Computed values

AgCd2GaSe4 (space group I-42m) / HSE06 hybrid DFT / calculated smallest direct band-gap energy Eg,dir 1.44 eV; vs experiment: AgCd2GaSe4 (Pmn21): band gap 1.7 eV (293 K, optical absorption edge)
Ba3AlP3 (space group No. 64) / HSE06 hybrid DFT / calculated smallest direct band-gap energy Eg,dir 1.39 eV
Freon 12 (space group No. 43) / HSE06 hybrid DFT / calculated smallest direct band-gap energy Eg,dir 7.27 eV
RuIn3 (space group No. 136) / HSE06 hybrid DFT / calculated smallest direct band-gap energy Eg,dir 1.08 eV / calculated fundamental gap including spin–orbit effects 0.56 eV
CrTi2O5 (space group No. 15) / HSE06 hybrid DFT / calculated smallest direct band-gap energy Eg,dir 1.63 eV / ρ 4.53 g/cm^3 / E_hull (compound itself excluded from the hull) 6 meV/atom
chalcopyrite CuAlSe2 (space group I-42d) / HSE06 hybrid DFT / calculated smallest direct band-gap energy Eg,dir 2.28 eV / calculated fundamental gap including spin–orbit effects 2.24 eV; vs experiment: band gap 2.71 eV (chalcopyrite), band gap 2.67 eV (chalcopyrite)
monocalcium silicate (space group No. 14) / HSE06 hybrid DFT / calculated smallest direct band-gap energy Eg,dir 6.75 eV
double perovskite Ca2ScNbO6 / r2SCAN meta-GGA / calculated smallest direct band-gap energy Eg,dir 3.84 eV
orthorhombic perovskite yttrium indate / HSE06 hybrid DFT / calculated smallest direct band-gap energy Eg,dir 4.28 eV / calculated fundamental gap including spin–orbit effects 4.27 eV; vs experiment: YInO3 (P63cm): band gap 3.8 eV (powder, diffuse reflectance edge)
AgAsSe (space group No. 60) / HSE06 hybrid DFT / calculated smallest direct band-gap energy Eg,dir 0.65 eV
SrZn2O3 (space group No. 71) / HSE06 hybrid DFT / calculated smallest direct band-gap energy Eg,dir 3.70 eV
CdZn2O3 (space group Cc) / r2SCANh / calculated smallest direct band-gap energy Eg,dir 1.39 eV / ρ 6.19 g/cm^3 / E_hull (compound itself excluded from the hull) 49 meV/atom
Cs3InO3 (space group No. 14) / HSE06 hybrid DFT / calculated smallest direct band-gap energy Eg,dir 3.66 eV
Li2BeI4 (space group No. 121) / HSE06 hybrid DFT / calculated smallest direct band-gap energy Eg,dir 5.31 eV / calculated fundamental gap including spin–orbit effects 4.95 eV
wurtzite lithium chloride / HSE06 hybrid DFT / calculated smallest direct band-gap energy Eg,dir 7.41 eV; vs experiment: LiCl (rock salt, Fm-3m): band gap 9.4 eV (mostly low-temperature values)
CdAl4As4S (space group No. 160) / HSE06 hybrid DFT / calculated smallest direct band-gap energy Eg,dir 2.42 eV / calculated fundamental gap including spin–orbit effects 2.14 eV